Compound, Space group, Case, Functional, Remark, Result, experiment
BGaP2, "P3m1, trigonal", -, LDA, doubtful: the gap is so narrow that the bands may be inverted, hole mass (harmonic mean over directions) 0.313 m_e, -
CGe, "R-3m, rhombohedral", -, GLLB-SC, -, hole mass (harmonic mean over directions) 0.305 m_e, -
GaP, -, biaxially strained by -0.8% in the (001) plane, AM05, -, "hole mass (harmonic mean over directions) 0.214 m_e; energy relative to the unstrained cell 1.288 meV/atom; mean in-plane stress, positive in tension -1.173 GPa", unstrained GaP (F-43m): hole mass = 0.5 m_e (mean value)
CCaP2, "R-3m, rhombohedral", -, AM05, -, hole mass (harmonic mean over directions) 0.225 m_e, -
Al2GaN4Sc, "R3m, rhombohedral", -, PBEsol, -, hole mass (harmonic mean over directions) 0.699 m_e, -
beta-CdH2O2, -, biaxially strained by -2.4% in the (0001) plane, PBE+D3(BJ), doubtful, hole mass (harmonic mean over directions) 1.148 m_e, -
zinc-blende BP, "F-43m, cubic", -, GFN1-xTB (tight binding), -, hole mass (harmonic mean over directions) 0.239 m_e, -
AlAsInP, "Pmm2, orthorhombic", biaxially strained by -1.5% in the (001) plane, r2SCAN+D4, -, "hole mass (harmonic mean over directions) 0.233 m_e; energy relative to the unstrained cell 3.763 meV/atom; mean in-plane stress, positive in tension -1.694 GPa", -
3C-CSi, -, -2% axial strain in the [001] direction, PBE, -, "hole mass (harmonic mean over directions) 0.492 m_e; energy relative to the unstrained cell 4.154 meV/atom; uniaxial stress, positive in tension -6.256 GPa", "unstrained CSi (3C, F-43m): hole mass = 0.45 m_e"
Ca2ZnN2, I4/mmm, "+1.6% biaxial strain in the (001) plane, other dimensions held", GLLB-SC, -, hole mass (harmonic mean over directions) 0.780 m_e, -
NaMgAs, P4/nmm, -1% biaxial strain in the (001) plane, PBEsol, -, "hole mass (harmonic mean over directions) 0.500 m_e; energy relative to the unstrained cell 1.327 meV/atom; mean in-plane stress, positive in tension -0.785 GPa", -
rorisite (CaFCl), P4/nmm, -, LDA, doubtful, hole mass (harmonic mean over directions) 1.428 m_e, -
MgO, Fm-3m, -3.6% biaxial strain in the (111) plane, PBE, -, "hole mass (harmonic mean over directions) 0.867 m_e; energy relative to the unstrained cell 32.74 meV/atom; mean in-plane stress, positive in tension -15.89 GPa", -
CaCl2-type Br2Ca, -, -, PBE, -, hole mass (harmonic mean over directions) 2.782 m_e, -
In2GaN3, P-3m1, -, PBEsol, doubtful, hole mass (harmonic mean over directions) 0.597 m_e, -
AsLi3, "P63/mmc, hexagonal", -, TASK, -, hole mass (harmonic mean over directions) 0.622 m_e, -
AlGa2NP2, "Imm2, orthorhombic", -, PBEsol, -, hole mass (harmonic mean over directions) 0.212 m_e; shear modulus (Hill average) 59.99 GPa; Young's modulus (Hill average) 151.7 GPa; Poisson's ratio (Hill average) 0.264; Vickers hardness (empirical estimate) 9.059 GPa, -
B3 BeTe, -, "+2% [111] uniaxial strain, lateral dimensions fixed", PBEsol, -, "hole mass (harmonic mean over directions) 0.283 m_e; energy relative to the unstrained cell 3.151 meV/atom; uniaxial stress, positive in tension 2.465 GPa", -
AuK3O, "Pm-3m, cubic", "(001) biaxial strain, ε_∥ = -1.5%, ε_⊥ = 0", mBJ, doubtful, hole mass (harmonic mean over directions) 2.117 m_e, -
rock-salt RbBr, Fm-3m, -, PBE, -, hole mass (harmonic mean over directions) 1.552 m_e; shear modulus (Hill average) 6.35 GPa; Young's modulus (Hill average) 16.18 GPa; elastic constant C11 27.15 GPa; elastic constant C12 4.29 GPa, "shear modulus = 6.5 GPa (298 K, Hill average of single-crystal elastic constants, ultrasonic), Young's modulus = 17 GPa (polycrystal, 298 K), C11 = 38.6 GPa (at 4.2 K, on a single crystal), C12 = 4.73 GPa (single crystal, 220 K)"
MgCdTe2, P-4m2, -, PBE+D3, -, hole mass (harmonic mean over directions) 0.296 m_e, -
berndtite (S2Sn), "P-3m1, trigonal", biaxially strained by -1% in the (0001) plane, PBE+D3, -, "hole mass (harmonic mean over directions) 0.595 m_e; energy relative to the unstrained cell 2.186 meV/atom; mean in-plane stress, positive in tension -1.520 GPa", -
InN3ScY, "P3m1, trigonal", -, LDA, doubtful, hole mass (harmonic mean over directions) 0.538 m_e, -
KLuS2, "R-3m, rhombohedral", -, r²SCAN, -, hole mass (harmonic mean over directions) 0.531 m_e, -
NaInO2, R-3m, +0.5% uniaxial strain along [0001], PBEsol, doubtful, hole mass (harmonic mean over directions) 1.433 m_e, -
MgBeSe2, P3m1, -, MS2, -, hole mass (harmonic mean over directions) 0.605 m_e, -
AsBaLi, "P-6m2, hexagonal", under 1 GPa, WC, -, hole mass (harmonic mean over directions) 0.125 m_e, -
defect chalcopyrite Ga2HgS4, "I-4, tetragonal", -, LDA, -, hole mass (harmonic mean over directions) 0.349 m_e, -
cubic Rb2Te, -, -, PBEsol, doubtful, hole mass (harmonic mean over directions) 2.162 m_e, -
cubic AsB, "F-43m, cubic", under 5 GPa, PBEsol, -, hole mass (harmonic mean over directions) 0.231 m_e, -
rock-salt BaS, -, -, r²SCAN, -, hole mass (harmonic mean over directions) 0.601 m_e, -
wurtzite AlN, P63mc, -0.75% biaxial strain in the (0001) plane, r²SCAN, -, hole mass (harmonic mean over directions) 0.670 m_e, -